First-principles data

Calculations on orthorhombic cesium lead bromide in Pnma with LDA (remark: it relaxed far from the starting structure) yield a bulk elastic modulus of 20 GPa. Measurements on it find a bulk modulus of 17.5 GPa (orthorhombic perovskite, 300 K, high-pressure synchrotron powder XRD).
With PBE0, we obtain for skutterudite rhodium triarsenide a bulk elastic modulus of 136 GPa. Measurements on RhAs3 (Im-3) find a bulk modulus of 130 GPa (skutterudite).
With BLYP, we obtain for C11b molybdenum disilicide a bulk elastic modulus of 170 GPa. Experimentally, it has a bulk modulus of 193.5 GPa (tetragonal, sample density 6.041 g/cm3, about 97% dense).
Calculations on half-Heusler niobium iron antimonide with RPBE yield a bulk elastic modulus of 157 GPa.
Calculations on MnSiO3 in P21/c with revPBE+D3, Reuss's bound, as under hydrostatic pressure (remark: D3 may have made this false) yield a bulk elastic modulus of 48 GPa. Experimentally, it has a bulk modulus of 102 GPa (clinopyroxene P21/c).
Calculations on tetragonal zircon bismuth vanadate in I4$_1$/amd with r²SCAN, Reuss's bound, as under hydrostatic pressure yield a bulk elastic modulus of 121 GPa. As measured, BiVO4 (C2/c) has a bulk modulus of 150 GPa.
Calculations on diamond (carbon) with MS2 yield a bulk elastic modulus of 466 GPa. As measured, it has a bulk modulus of 440 GPa (diamond).
With HSE06+D3, we obtain for NaSi3BO8 in P-1 a bulk elastic modulus of 80 GPa. In the lab, it shows a bulk modulus of 68.7 GPa (triclinic feldspar, B ordered in T1o, high-pressure powder X-ray diffraction).